First-principles data

## DyICl2 (#63)
r2SCAN+rVV10 results
bulk modulus: 27 GPa

## As8Te3 (#166)
r²SCAN results
G-modulus: 19 GPa
Young's modulus: 47 GPa

## V-phase Nb4Ni4Si7
r²SCAN results
formation energy from the elements: -0.65 eV/atom

## CsZnI3(100) surface (#36)
r2SCAN+rVV10 results
specific surface energy: 0.25 J/m^2

## ordered Mg0.25Zn0.75Te (#121)
G0W0@r2SCAN (with r2SCAN's spin-orbit coupling added) results
theoretical ΔE_g (direct minus fundamental, SOC-corrected G0W0): 0.00 eV

## CaYAlSiO6 (#7)
r²SCAN results
average volume per atom: 9.7 Å3/atom

## SrCu3Sn4O12 (#204)
r2SCAN+U with independent particles and r2SCAN+U's gap, where absorption reaches 1 per μm results
remark: 0.82 eV above the gap
absorption onset (α = 1 μm⁻¹): 2.96 eV

## Y2O2(CN2) (#164)
rev-vdW-DF2 results
theoretical density: 4.27 g/cm^3
ΔE vs. competing phases: -60 meV per atom

## Zn4Al (#166)
r²SCAN results
G-modulus: 17 GPa
Young's modulus: 49 GPa

## MnVO4 (#63), temperature: 300
r2SCAN+U results
relative weight of four-phonon processes in the scattering of heat-conducting phonons at 300 K (r2SCAN+U Boltzmann transport): 4.1 %
phonon mean free path at 50% cumulative lattice thermal conductivity at 300 K (BTE, r2SCAN+U): 16.5 nm

## Mg2AlSbN4 (#31)
r²SCAN results
magnetic moment per atom: 0.00 μB per atom

## TeI3Cl (#31)
optB86b-vdW results
average volume per atom: 39.0 Å3/atom

## La3Cu2Ge4 (#189)
r²SCAN results
average volume per atom: 22.4 Å3/atom

## monoclinic Cu2SiS3 (#9)
a model fitted to full electron-phonon transport (PBEsol, on bands fitted to HSE06's) results
maximum n-type power factor (direction-averaged, from a model fitted to full matrix elements): 11 μW/(cm K²)

## ZnAuF5 (#2)
r²SCAN results
average volume per atom: 13.9 Å3/atom

## B3 AlSb
Boltzmann equation in r2SCAN+rVV10 results
relative coherence contribution to the lattice thermal conductivity at 300 K (BTE, r2SCAN): 0.56 %
κ_L anisotropy (max/min) at 300 K from the r²SCAN phonon BTE: 1.00
worst-direction phonon thermal conductivity k_ph at 300 K (Boltzmann transport, r2SCAN): 56.30 W m⁻¹ K⁻¹
mean fractional phonon linewidth ⟨Γ/ω⟩ at T = 300 K from vdW-corrected r²SCAN: 0.2 %
κ_l,avg (300 K, phonon BTE, r2SCAN): 56.30 W m⁻¹ K⁻¹
measured: thermal conductivity 57 W/(m K) (300 K, handbook value)